MACE-MPA-0 (a learned potential that was trained on PBE), at its own relaxed structure and not DFT's predicts that B2 ScRu [Pm-3m] has a volume of 17 Å³/atom. Experimentally, ScRu (Pm-3m) has a volume of 16.43 Å³/atom (diffraction).
HSE06 predicts that F4 Sn1 [I4/mmm] has a volume of 14 Å³/atom. Experimentally, it has a volume of 13.01 Å³/atom (diffraction).
r²SCAN+D3 gives Ce7 Ni3 [P6_3mc] (remark: it relaxed far from the starting structure) a volume of 22 Å³/atom.
SCAN predicts that Cu3 P1 S4 [Pmn2_1] has a volume of 17 Å³/atom. In experiments on it, the volume is 17.52 Å³/atom (diffraction).
HSEsol gives Cs1 Er1 Se3 Zn1 [Cmcm] a volume of 29 Å³/atom. In experiments on Cs1 Er1 Se3 Zn1 (Cmcm), the volume is 29.45 Å³/atom (153 K, diffraction).
PBE gives monoclinic CuF2 a volume of 12 Å³/atom. As measured, it has a volume of 11.45 Å³/atom (diffraction).
PBEsol predicts that Ba1 Na1 O9 P3 [P2_12_12_1] has a volume of 14 Å³/atom. As measured, Ba1 Na1 O9 P3 (P212121) has a volume of 14.02 Å³/atom (diffraction).
RPBE gives hexagonal Laves phase YOs2 a volume of 18 Å³/atom.
vdW-DF2 gives Cs2AgInCl6 double perovskite [Fm-3m] a volume of 32 Å³/atom. Measurements on Cs2AgInCl6 (Fm-3m) find a volume of 28.68 Å³/atom (213 K, diffraction).
RPBE gives chalcopyrite ZnSnP2 a volume of 24 Å³/atom.
PBE gives Cs2Hg3I8 [Cm] (remark: it relaxed far from the starting structure) a volume of 53 Å³/atom. When Cs2Hg3I8 (Cm) is measured, the volume is 45.23 Å³/atom (294 K, diffraction).
PBEsol gives Cu2MnAl Heusler alloy a volume of 12 Å³/atom. In the lab, it shows a volume of 13.17 Å³/atom (diffraction).
HSE06 gives chalcopyrite AgAlSe2 a volume of 25 Å³/atom. Measurements on AgAlSe2 (I-42d) find a volume of 23.83 Å³/atom (diffraction).
HSE06 gives Heusler Pd2ZrAl [Fm-3m] a volume of 17 Å³/atom.
revPBE predicts that NaB3O5 [P21/c] has a volume of 12 Å³/atom. When it is measured, the volume is 11.12 Å³/atom (diffraction).
r2SCAN predicts that hcp Mg has a volume of 22 Å³/atom. Experiment gives it a volume of 23.24 Å³/atom (diffraction).
PBEsol gives B2 ScIr [Pm-3m] a volume of 16 Å³/atom. In the lab, it shows a volume of 16.48 Å³/atom (diffraction).
PET-OMat (a learned potential that was trained on PBE), at its own relaxed structure and not DFT's predicts that RhPb [P6/mmm] has a volume of 22 Å³/atom. In experiments on it, the volume is 20.61 Å³/atom (diffraction).
B3LYP predicts that cubic BAs [F-43m] has a volume of 14 Å³/atom. When it is measured, the volume is 13.63 Å³/atom (diffraction).
vdW-DF3-opt2 predicts that N2 O1 Si2 [Cmc2_1] has a volume of 12 Å³/atom. Experimentally, it has a volume of 11.70 Å³/atom (diffraction).
optB86b-vdW gives orthoferrite SmFeO3 [Pnma] a volume of 12 Å³/atom. In experiments on it, the volume is 11.64 Å³/atom (296 K, diffraction).
r²SCAN0 predicts that hexagonal Mn3Ge has a volume of 17 Å³/atom.
r²SCAN+rVV10 gives marcasite FeTe2 [Pnnm] a volume of 21 Å³/atom. Experiment gives FeTe2 (Pnnm) a volume of 21.44 Å³/atom (diffraction).
r²SCAN+D4 gives Bi2I4O13 [P212121] a volume of 16 Å³/atom. In experiments on Bi2I4O13 (P212121), the volume is 15.62 Å³/atom (163 K, diffraction).